DFT results

- C15 ZrV2 in Fd-3m: PET-OMat-S (machine-learned potential) cell volume per atom 16.5 Å³ per atom; vs measured: volume 17.23 Å³/atom (diffraction)
- Mn2FeO3 in P-3m1: SevenNet-0 (machine-learned potential) cell volume per atom 11.2 Å³ per atom
- orthorhombic tridymite (SiO₂) in C222₁: LDA cell volume per atom 13.2 Å³ per atom; vs measured: volume 15.08 Å³/atom (diffraction)
- Ge₂N₂O in Cmc2₁: PBE cell volume per atom 14.4 Å³ per atom; vs measured: volume 13.68 Å³/atom (diffraction)